Computed values

Formula & Space group & System & measured & Method & Remark & Result \\
\hline
NiV2 & Fm-3m & - & - & DFT-PBE & - & softest optical mode frequency at q = 0 (negative if unstable) 213.9 cm⁻¹ \\
SnWTe$_4$ & P$\bar{6}$m2, #187 & - & - & PBE+rVV10L & doubtful: it includes the strain energy of another functional's geometry & formation enthalpy 0.03 eV atom⁻¹ \\
LiAu2CuSe2 & P-6m2 & - & - & PET-OMAD-S (machine-learned potential) & - & softest optical mode frequency at q = 0 (negative if unstable) -68.14 cm⁻¹ \\
HfCo$_2$PtSi$_4$ & Pm, #6 & - & - & DFT-PBEsol & doubtful: it includes the strain energy of another functional's geometry & formation enthalpy -0.52 eV atom⁻¹ \\
HfNb$_3$Se$_5$O$_3$ & Pmm2, #25 & - & - & DFT-PBE & - & mean density of states in a window of roughly ±0.4 eV centred on E$_F$ 0.331 states/eV per atom \\
Hf$_3$NbO$_8$ & Pm$\bar{3}$m, #221 & - & - & DFT-PBEsol & - & unit cell dimension a 5.022 Å; crystallographic density D$_x$ 9.915 g/cc; mean distance to the closest neighbouring atom 2.166 Å; minimum distance from O to its nearest neighbors 2.162 Å; maximum first-shell bond length around oxygen 2.179 Å \\
WTaGeSi$_3$ & Cm, #8 & - & - & WC & - & calculated bandgap energy 0.00 eV \\
BiSbI$_6$ & - & two-dimensional structure, -0.8% in-plane biaxial strain & - & DFT-PBEsol & - & ionization potential 6.19 eV \\
MoWS4 & P-6m2 & - & - & DFT (LDA) & - & formation enthalpy -1.06 eV atom⁻¹ \\
RbAgO & I4/mmm, #139 & under biaxial strain of -0.5% in the (100) plane & unstrained RbAgO (I4/mmm): volume = 23.74 Å³/atom (diffraction) & DFT-PBEsol & - & mean atomic volume 23.7 Å³ per atom \\
ZrTiGe$_2$ & R$\bar{3}$m, #166 & uniaxially strained by -0.8% along [0001] & - & DFT (LDA) & doubtful & mean carrier speed at the Fermi energy 3.755 10⁵ m/s \\
ScP$_2$ & P6/mmm, #191 & - & - & DFT-PBEsol & - & mean density of states in a window of roughly ±0.2 eV centred on E$_F$ 0.484 states/eV per atom; mean carrier speed at the Fermi energy 8.121 10⁵ m/s; ħω_p (directional average) 7.606 eV; ħω_p,ab 8.498 eV; intraband plasma frequency ω$_p$ (E ∥ c) 5.397 eV; orientationally averaged ρλ figure of merit 7.682 10⁻¹⁶ Ω m² \\
GeSi2O6 & C222 & at 3 GPa & - & MACE-MPA-0 (machine-learned potential) & - & mean atomic volume 14.5 Å³ per atom \\
w-BN & P63mc & -0.8% biaxial strain in the (11-20) plane & - & PET-OMAD-S (machine-learned potential) & - & energy difference ΔE with respect to the unstrained lattice 2.356 meV atom⁻¹; mean in-plane stress (negative in compression) -8.124 GPa \\
ScAlO3 & I4/mcm & at 8 GPa & - & WC & - & effective mass of electrons 1.12 m₀ \\
NiAs-type TiAs & P63/mmc & - & - & DFT-PBE & - & mean density of states in a window of roughly ±0.2 eV centred on E$_F$ 0.822 states/eV per atom; mean carrier speed at the Fermi energy 2.715 10⁵ m/s \\
Mg$_3$GaP & Pm$\bar{3}$m, #221 & - & - & DFT-PBE & - & Hill-averaged Poisson ratio 0.297; speed of sound (longitudinal, polycrystalline) 5.195 km/s; aggregate shear-wave velocity V$_S$ 2.792 km/s; Debye temperature derived from elastic moduli 323.6 K \\
TiMoSe4 & P-6m2 & at 6 GPa & - & r2SCAN+rVV10 & - & calculated bandgap energy 0.00 eV \\
Ta$_3$Mo$_2$CrN$_6$ & P3m1, #156 & +1% (0001) biaxial strain, out-of-plane dimension fixed & - & MACE-MPA-0 (machine-learned potential) & - & energy difference ΔE with respect to the unstrained lattice 4.983 meV atom⁻¹; mean in-plane stress (negative in compression) 7.528 GPa \\
PbSnCS & P3m1, #156 & - & - & SCAN & - & density of states at the Fermi energy 0.050 states/eV per atom \\
β-silicon nitride & P6$_3$/m, #176 & - & static permittivity = 7.9 (ceramic, hot-pressed, at 10 GHz) & DFT-PBE & - & ε$_s$ 8.2 \\
CuFe2Co2Ni7 & P-4m2 & - & - & DFT-PBEsol & - & mean density of states in a window of roughly ±0.4 eV centred on E$_F$ 0.992 states/eV per atom; spin polarization ratio near the Fermi energy -55.16 %; maximum site-projected spin moment 2.631 μ_B \\
aluminum & Im$\bar{3}$m, #229 & under 2 GPa pressure & - & DFT-r2SCAN & - & mean density of states in a window of roughly ±0.2 eV centred on E$_F$ 0.379 states/eV per atom; mean carrier speed at the Fermi energy 16.71 10⁵ m/s; elastic constant C$_{11}$ 68.28 GPa; elastic constant C$_{12}$ 105.4 GPa; elastic constant C$_{44}$ 64.32 GPa \\
Hf$_2$TiCrN$_4$ & P2/m, #10 & - & - & DFT-PBE & - & minimum distance from N to its nearest neighbors 2.150 Å; maximum first-shell bond length around nitrogen 2.234 Å \\